Simulation summary

DFT-PBEsol gives Pb2ZrBaSe7 (space group Imma, No. 74) an average volume per atom of 30.4 Å3/atom.
PET-OMat-S (machine-learned potential) predicts that InAuAg2 (space group Fm-3m, No. 225) has an average volume per atom of 18.9 Å3/atom.
PET-MAD-S 1.6 (machine-learned potential) gives orthorhombic WP2 (biaxially strained by +2.4% in the (001) plane) an average volume per atom of 15.3 Å3/atom. Experiment gives unstrained WP2 (Cmc21) a volume of 14.64 Å³/atom (diffraction).
LAK predicts that MnS2 (space group Pa-3, No. 205) (remark: doubtful) has an average volume per atom of 19.8 Å3/atom.
PET-OMat-S (machine-learned potential) gives BiMg14LiO16 (space group P4/mmm, No. 123) (biaxially strained by +1% in the (001) plane) an average volume per atom of 10.4 Å3/atom.
PET-OMAD-S+D3(BJ) (machine-learned potential) gives GaIn3PAs3 (space group R3m, No. 160) (-3% [11-20] uniaxial strain) an average volume per atom of 25.1 Å3/atom.
CHGNet 0.3.0 (machine-learned potential) gives Al4NiCo3 (space group R3, No. 146) (-1.5% [11-20] uniaxial strain) an average volume per atom of 12.1 Å3/atom.
DFT-PBEsol predicts that Ga2CoFe3V2 (space group R3m, No. 160) has an average volume per atom of 11.3 Å3/atom.
MEAM (force field) predicts that 21R-SiC (space group R3m) has an average volume per atom of 10.4 Å3/atom. As measured, SiC (P3m1) has a volume of 10.34 Å³/atom (diffraction).
PET-OMat-S (machine-learned potential) gives Al2EuSi2 (space group P-3m1, No. 164) an average volume per atom of 21.5 Å3/atom. Measurements on it find a volume of 21.98 Å³/atom (293 K, diffraction).
DFT-PBE predicts that cotunnite HfO2 (space group Pnma) (at 1.5 GPa) has an average volume per atom of 10.0 Å3/atom. When HfO2 (P21/c) at ambient pressure is measured, the volume is 11.53 Å³/atom (diffraction).
MACE-MPA-0 (machine-learned potential) predicts that ZrHfSr2O6 (space group I4/m, No. 87) has an average volume per atom of 14.2 Å3/atom.
DFT-PBEsol predicts that Hf2GeSiO8 (space group I-4, No. 82) (external pressure of 12 GPa) has an average volume per atom of 9.5 Å3/atom.
DFT-PBEsol gives Pt2Co3Re3 (space group P-6m2, No. 187) an average volume per atom of 13.1 Å3/atom.
PET-OMAD-S (machine-learned potential) predicts that Al2AsSb (space group P4/mmm, No. 123) (external pressure of 1 GPa) has an average volume per atom of 20.3 Å3/atom.
DFT (r2SCAN) gives WS3 (space group Pm-3m, No. 221) (biaxially strained by -2.4% in the (111) plane) an average volume per atom of 24.9 Å3/atom.